First-principles data

crystal & space group & case & functional & remark & result & experiment \\
\hline
AlInPAs & No. 160 & - & DFT-PBEsol & - & mean atomic volume 24.1 Å3/atom & - \\
Al2NP & R-3m & - & DFT-PBEsol & - & computed band-gap energy 0.00 eV & - \\
cubic Ti₂C & - & - & PET-OMAD-S (machine-learned potential) & - & modulus of rigidity (Hill average) 85.12 GPa; E_Hill 211.7 GPa; C11 198.4 GPa; C12 107.2 GPa; C44 129.1 GPa & - \\
TiMo3S8 & P-6m2 & -2% biaxial strain in the (0001) plane & GFN1-xTB (tight binding) & doubtful: it relaxed to a cell whose proportions differ from the given one's by over 8% & mean atomic volume 17.2 Å3/atom & - \\
Ba2AlTaO6 & Fm-3m & - & MACE-MPA-0 (machine-learned potential) & - & isotropic aggregate VP 6.214 km/s; aggregate shear-wave velocity VS 3.560 km/s; ΘD (elastic) 500.3 K & - \\
B31 NiSi & - & - & PET-OMat-S (machine-learned potential) & - & mean atomic volume 12.1 Å3/atom & volume = 12.15 Å³/atom (diffraction) \\
Mo2SSe3 & - & sheet, +3.2% uniaxial strain along a shortest lattice vector & GFN1-xTB (tight binding) & - & energy relative to the unstrained structure 7.104 meV atom⁻¹; in-plane uniaxial stress (+ tensile, − compressive) 2.127 N/m & - \\
Zn2TiSnO6 & R3 & +1.5% uniaxial strain along [0001] & PET-OMat-S+D3(BJ) (machine-learned potential) & - & mean atomic volume 11.0 Å3/atom & - \\